Computed values

Within HSE06 hybrid DFT, half-Heusler ScPdSb (space group F-43m) is found to have a calculated band gap of 0.50 eV. As measured, it has a band gap of 0.23 eV.

Within DFT (PBE), VMnP(100) (space group P4/nmm) (8.7 Å film) (remark: doubtful) is found to have a density of states within about 0.2 eV of the Fermi level of 0.869 states/eV per atom, a spin polarisation near the Fermi level of -3.78 % and a largest spin moment on one atom of 3.118 μB.

Within DFT (PBEsol), a 2D form of In2Sb2TeSe5 is found to have a mean distance to the nearest neighbour of 2.767 Å, a height between the outermost atoms of 6.735 Å, a lattice constant a of 4.023 Å, a lattice constant b of 6.969 Å, a mean distance from Te to its 3 nearest neighbours of 3.021 Å and a mean distance from Se to its 3 nearest neighbours of 2.767 Å.

NaLiMgC2O6 (space group R3) was studied in WC (remark: doubtful: it includes the strain energy of another functional's geometry), where its formation energy equals -1.95 eV/atom.